According to DFT-r2SCAN, full-Heusler Rh₂MnSn has an atomic volume of 15.3 Å^3/atom. In experiments on it, the volume is 15.20 Å³/atom (diffraction).